Computed values

| Crystal | Symmetry | Case | experimental value | Functional | Result |
|---|---|---|---|---|---|
| CsHO4W | P21/c, #14 | window: 700 1400 | - | DFT-r2SCAN | phonon frequency ω of the strongest Raman-active mode with 700 < ω < 1400 cm⁻¹ 701 cm-1; differential Raman cross-section per unit volume of the most intense peak between 700 and 1400 cm⁻¹ 651.3 10⁻⁹ per cm and steradian; differential Raman cross-section per unit volume summed over all non-LO lines between 700 and 1400 cm⁻¹ 1060.5 10⁻⁹ per cm and steradian; area of the dominant Raman band in the 700–1400 cm⁻¹ window normalised to the whole-spectrum area 33 %; maximum zone-center phonon frequency without the nonanalytic correction 3669 cm-1 |
| CaWO4 | I41/a | window: 700 1400 | highest zone-centre phonon = 912 cm⁻¹ (scheelite, quoted from earlier observation) | DFT-PBEsol | phonon frequency ω of the strongest Raman-active mode with 700 < ω < 1400 cm⁻¹ 899 cm-1; differential Raman cross-section per unit volume of the most intense peak between 700 and 1400 cm⁻¹ 487.5 10⁻⁹ per cm and steradian; differential Raman cross-section per unit volume summed over all non-LO lines between 700 and 1400 cm⁻¹ 561.0 10⁻⁹ per cm and steradian; integrated intensity of the strongest Raman peak between 700 and 1400 cm⁻¹ relative to the total above 50 cm⁻¹ (LO modes excluded) 36 %; maximum zone-center phonon frequency without the nonanalytic correction 906 cm-1 |